DFT results

Experimentally, unstrained SeO2 (P42/mbc) has a volume of 14.58 Å³/atom (139 K, diffraction). When SeO2 [Pmc2_1] (biaxially strained by -2% in the (010) plane) is calculated with r2SCAN+D3(BJ), the volume is 14 Å³/atom. We ran PET-MAD-S 1.6 (machine-learned potential) on HfTiCu [P4/nmm] (biaxially strained by +0.75% in the (110) plane) and found that its volume is 17 Å³/atom. We ran HSE06 on La3Au2Sn4 [C2/m] and found that its volume is 28 Å³/atom. When Zr2Ti2Ge3 [C2/m] is calculated with r²SCAN, the volume is 20 Å³/atom. When Sc2S2Se [R-3m] is calculated with r2SCAN+D3(BJ), the volume is 22 Å³/atom. We ran HSE06 on MgFeRh4Al2 [P4/mmm] and found that its volume is 13 Å³/atom. We ran PBEsol on AgKIn2O2 [Cm] and found that its volume is 22 Å³/atom. In experiments on C7H4Cl2O (P21), the volume is 12.56 Å³/atom (120 K, diffraction). When C7H4Cl2O [P2_1] is calculated with r2SCAN+D3(BJ), the volume is 12 Å³/atom. We ran r²SCAN on Pt2Cu3Al5 [P4/mmm] and found that its volume is 14 Å³/atom. We ran r2SCAN+rVV10 on C2H6Mg [P2_1/c] and found that its volume is 8 Å³/atom. When Tl2GeSe3 [P-1] is calculated with r²SCAN, the volume is 30 Å³/atom. We ran BEEF-vdW on Ba2CoAgN [P4/mmm] and found that its volume is 25 Å³/atom. When RuNiAl2 [P4/mmm] is calculated with MS0, the volume is 13 Å³/atom. In the lab, unstrained TlFeSe2 (C2/m) shows a volume of 25.75 Å³/atom (diffraction). We ran r²SCAN on TlFeSe2 [C2/m] ([010] axis strained uniaxially by -1%) (remark: not the ground state; doubtful) and found that its volume is 24 Å³/atom. We ran SevenNet-l3i5 (machine-learned potential) on Mg4CdZnS6 [P2/m] and found that its volume is 18 Å³/atom. When TiPd2Ag4 [C2/m] ([010] axis strained uniaxially by -1%) is calculated with PET-OMat-S (machine-learned potential), the volume is 17 Å³/atom. When Ta6Mo [I4/mmm] is calculated with r²SCAN, the volume is 18 Å³/atom. We ran PET-OMat-S+D3(BJ) (machine-learned potential) on AgAuGa2S4 [P222_1] and found that its volume is 21 Å³/atom. When Sc3Cu2Li [P4/mmm] is calculated with r2SCAN+SOC, the volume is 19 Å³/atom. We ran HSE06+D3 on ordered In0.625Ga0.375Te0.5Se0.5 [P3m1] (biaxially strained by -0.5% in the (0001) plane) and found that its volume is 31 Å³/atom. We ran TM on CdHgTiSe4 [I-4] and found that its volume is 27 Å³/atom. When ZnY2Pd3 [P4/mmm] is calculated with LDA, the volume is 18 Å³/atom. We ran r²SCAN on SrPtZn4 [P-6m2] and found that its volume is 18 Å³/atom. When Ga2Bi2S5 [P-3m1] is calculated with rev-vdW-DF2, the volume is 23 Å³/atom.